Task: estimate the DFT (r2SCAN) result for the Ta-Ru-Cu compound Ta₃Ru₄Cu in Pmmm (uniaxial strain ε = -2% along [001]).
Answer: volume 15.0 Å³/atom

Q: What does Tersoff (force field) give for zinc-blende GaN (uniaxial strain ε = -2.4% along [110])?
A: The volume is 11.3 Å³/atom.
In experiments on unstrained GaN (P63mc), the volume is 11.52 Å³/atom (diffraction).

Q: What does DFT (PBEsol) give for Ba₃P₂O₂Te₆ in P3̄m1?
A: The volume is 32.7 Å³/atom.

Task: estimate the DFT (r2SCAN) result for the Co-Pt-Ni compound Co₂Pt₂Ni₃ in C2/m (uniaxial strain ε = +1.6% along [010]).
Answer: volume 12.2 Å³/atom

Q: What does rVV10 give for C8H9ClN2O3 in P-1?
A: The volume is 10.1 Å³/atom.

Task: estimate the DFT (PBEsol) result for Lu2SbO2 in I4/mmm.
Answer: volume 18.0 Å³/atom

Q: What does SCAN+rVV10 give for alpha-MoB (pressurized to 6 GPa)?
A: The volume is 10.1 Å³/atom.
Experimentally, MoB (I41/amd) at ambient pressure has a volume of 10.23 Å³/atom (diffraction).

Task: estimate the HISS result for In₄AlPSb₄ in R3m.
Answer: volume 31.4 Å³/atom